Formula; Symmetry; Case; Theory; Remark; Result; experiment
cubic calcium difluoride; -; -; PBEsol+D3(BJ); -; V/N 13.1 A^3/atom; volume = 13.59 Å³/atom (298 K, diffraction)
RaCd₂As₂; P3̄m1; -; r²SCAN; -; formation enthalpy -0.74 eV per atom; -
NaCl-type barium monoselenide; -; -; PBEsol; without LO-TO splitting; highest phonon wavenumber at q = 0 (without LO–TO splitting) 107 1/cm; highest zone-centre phonon = 100 cm⁻¹ (infrared reflection TO mode)
Ba₅Sb₄O₁₅; P3̄m1; -; PBEsol; -; "isotropic shear modulus μ (Hill approximation) 57.22 GPa; Hill Young's modulus E_H 146.7 GPa; C11 219.1 GPa; C12 74.49 GPa; C13 64.13 GPa; C33 172.4 GPa"; -
ordered In₀.₅Al₀.₅S; P1̄; -; PBEsol; -; computed E_g^dir 0.805 eV; -
V3Te2; I4/mmm; -; PBEsol+DMFT; -; "long-time d-shell moment in the paramagnet (maximum over sites) 0.241 μ_B; maximum instantaneous local moment of a d shell 1.941 μ_B; m*/m_band 1.307"; -
chalcopyrite BeSnP₂; -; -; PET-OMAD-S (machine-learned potential); -; V/N 19.5 A^3/atom; -
FeAs2; Pnnm; at 2 GPa; TM; -; computed E_g 0.39 eV; FeAs2 (marcasite, Pnnm) at ambient pressure: band gap = 0.2 eV
Ba₂AuSb; R3̄m; -; PBEsol; -; "min. optical phonon freq. at Γ (imag. as negative) 39.20 1/cm; Tr(κ_L)/3 at room temperature 0.475 W m-1 K-1; mean phonon thermal conductivity κ_ph at room temperature, excluding phonon-isotope scattering 0.475 W m-1 K-1"; -
BaMn2Bi2; P-3m1; -; HSE06; not the ground state; maximum atom-resolved spin moment 4.747 μ_B; BaMn2Bi2 (ThCr2Si2-type, I4/mmm): ordered moment = 3.83 μB (single crystal, for Mn, 4 K, single-crystal neutron diffraction)
NaLuAs₂O₆; R3; -; HSE06; -; computed E_g 2.25 eV; -
Ti₄N₃; Cmmm; -; r²SCAN; -; "EPC constant λ 0.461; electronic mean free path at room temperature 4.343 nm"; -
In5P2As3; I-4m2; -; r²SCAN+D4; -; formation enthalpy -0.36 eV per atom; -
Pb₄CGe₃; P4̄m2; -3% isotropic strain within the (001) plane; HSE06; -; V/N 27.3 A^3/atom; -
K₂Li₂PbO₄; C2/m; -; TASK; -; computed E_g 2.92 eV; -
Lu₂In; P6₃/mmc; in the Y₂In lattice; r²SCAN; -; electronic density of states near the Fermi level (within about 0.2 eV) 1.031 states/eV per atom; -
Y₂InO; R3̄m; -; HSE06; -; "electronic density of states near the Fermi level (within about 0.2 eV) 0.334 states/eV per atom; avg. Fermi velocity v_F 5.657 10⁵ m/s"; -
NiAs-type niobium(II) sulfide; -; ε_[11̄00] = +1%, uniaxial; LDA; -; "electronic density of states near the Fermi level (within about 0.2 eV) 0.630 states/eV per atom; avg. Fermi velocity v_F 5.286 10⁵ m/s; energy relative to the unstrained structure 0.871 meV atom⁻¹; uniaxial stress (tension positive) 1.892 GPa"; -
hcp gold; -; ε_[112̄0] = +0.5%, uniaxial; r²SCAN; -; "electronic density of states near the Fermi level (within about 0.2 eV) 0.279 states/eV per atom; avg. Fermi velocity v_F 13.98 10⁵ m/s"; -
Mg₃Zn₄Te₇; R3m; -; r²SCAN; -; formation enthalpy -0.76 eV per atom; -
Sr₂MnO₂Cl₂; I4/mmm; -; PBEsol; -; formation enthalpy -2.31 eV per atom; -
Sr₃Ca₃SnS₈; R3̄m; -; PET-OMAD-S (machine-learned potential); without LO-TO splitting; highest phonon wavenumber at q = 0 (without LO–TO splitting) 264 1/cm; -
AgLi2PS4; I-42m; -; PBEsol; -; "hole effective mass (harmonic mean over directions) 1.058 m₀; isotropic shear modulus μ (Hill approximation) 14.33 GPa; Hill Young's modulus E_H 38.69 GPa; C11 62.50 GPa; C12 42.42 GPa"; -
In₂Al₃As₃Bi₂; R3m; -; r²SCAN; -; formation enthalpy -0.23 eV per atom; -
tetragonal VIr; -; +1% isotropic strain within the (100) plane; OFR2; -; "electronic density of states near the Fermi level (within about 0.2 eV) 1.094 states/eV per atom; avg. Fermi velocity v_F 4.419 10⁵ m/s; energy relative to the unstrained structure 4.642 meV atom⁻¹; half-trace of the in-plane stress tensor (compression negative) 5.679 GPa"; -
CsRbCa₂Sb₂; P4mm; -; r²SCAN; doubtful; electron band mass 0.65 m₀; -
Hg₇Sn; Fm3̄m; -; GAM; -; "VRH Poisson's ratio 0.346; longitudinal sound speed in the polycrystalline material 1.207 km/s; polycrystalline transverse sound velocity 0.585 km/s; θ_D from elastic constants 60.70 K"; -
Sr₅MgS₆; C2/m; -; r²SCAN; doubtful; electron band mass 0.44 m₀; -
CsRbMg₂Sb₂; P4mm; -; vdW-DF3-opt2; -; V/N 34.6 A^3/atom; -
GeO2; Ima2; -2% uniaxial strain along [100]; HSE06; -; computed E_g^dir 5.860 eV; unstrained GeO2 (rutile, P42/mnm): optical gap = 5.35 eV (direct-allowed transition)
Ti₄BN₃; Pm3̄m; -; PET-OMAD-S (machine-learned potential); -; formation enthalpy -1.62 eV per atom; -
LiK₂BiBr₆; R3̄; in the LiK₂BiCl₆ lattice; PBEsol; -; computed E_g^dir 3.394 eV; -